First-principles data

Task: estimate the DFT (PBEsol) result for SC16 GaAs.
Answer: average volume per atom 20.8 Å3/atom
As measured, GaAs (F-43m) has a volume of 22.59 Å³/atom (diffraction).

Q: What does DFT (PBEsol) give for Rb<sub>2</sub>SeCl<sub>4</sub>IBr [I4mm]?
A: The average volume per atom is 30.7 Å3/atom.

Task: estimate the DFT (PBEsol) result for LiNi2Ge [Immm].
Answer: average volume per atom 11.0 Å3/atom

Task: estimate the PET-OMAD-S (machine-learned potential) result for AgZnInTe<sub>2</sub>Se [P1].
Answer: average volume per atom 29.3 Å3/atom

Q: What does DFT (PBEsol) give for the Ti-W-Al compound Ti<sub>3</sub>WAl<sub>4</sub> [C2/m]?
A: The average volume per atom is 15.5 Å3/atom.

Q: What does DFT (PBEsol) give for InGaP<sub>2</sub> (indium gallium phosphide) [Pmn2<sub>1</sub>]?
A: The average volume per atom is 22.6 Å3/atom.

Task: estimate the PET-MAD-S 1.6+D3(BJ) (machine-learned potential) result for Li<sub>2</sub>TiN<sub>2</sub> (lithium titanium nitride) [P-3m1] (uniaxial strain ∥ [1-100]: +1.2%).
Answer: average volume per atom 8.6 Å3/atom

Q: What does r2SCAN meta-GGA give for NaMgAsO4 [I-4]?
A: The average volume per atom is 15.1 Å3/atom.

Task: estimate the r2SCAN meta-GGA result for HfCoZn [Cmcm] (+0.75% uniaxial strain along [100]).
Answer: average volume per atom 14.8 Å3/atom

Task: estimate the BEEF-vdW result for Cu<sub>2</sub>ZnGeTe<sub>4</sub> [I-42m] (uniaxial strain ∥ [110]: -4.5%).
Answer: average volume per atom 28.3 Å3/atom

Q: What does rigid-ion Morse (force field) give for Sr<sub>3</sub>Ti<sub>2</sub>SnO<sub>9</sub> (strontium titanium tin oxide) [P-3m1]?
A: The average volume per atom is 12.5 Å3/atom.

Q: What does optB88-vdW give for the W-Ag compound W<sub>5</sub>Ag [Cmmm] (+2% biaxial strain parallel to (001))?
A: The average volume per atom is 16.9 Å3/atom.

Task: estimate the MACE-MPA-0 (machine-learned potential) result for Ag<sub>3</sub>NO<sub>3</sub>S [R3c].
Answer: average volume per atom 15.2 Å3/atom
Measurements on Ag3NO3S (P213) find a volume of 15.58 Å³/atom (diffraction).

Q: What does rMS-RPBEl give for NiGe (nickel germanide) [P2<sub>1</sub>3]?
A: The average volume per atom is 12.7 Å3/atom.
In experiments on NiGe (Pnma), the volume is 13.40 Å³/atom (diffraction).

Task: estimate the HSE06 hybrid DFT result for In2Ga2AlAs5 [I-4m2].
Answer: average volume per atom 25.0 Å3/atom

Task: estimate the DFT-LDA result for vacancy-ordered double perovskite Rb<sub>2</sub>SnCl<sub>6</sub> [Fm-3m].
Answer: average volume per atom 26.0 Å3/atom
In the lab, it shows a volume of 28.94 Å³/atom (diffraction).

Q: What does r2SCAN meta-GGA give for Sr<sub>3</sub>CaBr<sub>8</sub> (strontium calcium bromide) [I4/mmm]?
A: The average volume per atom is 32.9 Å3/atom.

Q: What does DFT (PBEsol) give for Sn<sub>4</sub>Se<sub>3</sub>Te [Pmmm]?
A: The average volume per atom is 27.5 Å3/atom.

Task: estimate the MACE-MPA-0 (machine-learned potential) result for Sr<sub>2</sub>Cu<sub>3</sub>Ge (strontium copper germanide) [R-3m].
Answer: average volume per atom 20.5 Å3/atom

Task: estimate the MACE-MPA-0 (machine-learned potential) result for LiReO<sub>4</sub> (lithium rhenium oxide) [I-4] (remark: doubtful).
Answer: average volume per atom 26.6 Å3/atom
In the lab, LiReO4 (P-1) shows a volume of 14.47 Å³/atom (diffraction).

Task: estimate the BEEF-vdW result for MgPbCdSnTe<sub>4</sub> [P2/m].
Answer: average volume per atom 31.9 Å3/atom

Q: What does optB88-vdW give for ZrS [P4/nmm] (+0.8% biaxial strain in the (110) plane)?
A: The average volume per atom is 18.3 Å3/atom.
Experimentally, unstrained ZrS (P4/nmm) has a volume of 19.88 Å³/atom (diffraction).

Q: What does rVV10 give for HfSnPtSeS<sub>5</sub> [P1]?
A: The average volume per atom is 23.1 Å3/atom.

Task: estimate the DFT-LDA result for the Nb-Rh-Hg compound NbRh<sub>2</sub>Hg [I4/mmm].
Answer: average volume per atom 15.4 Å3/atom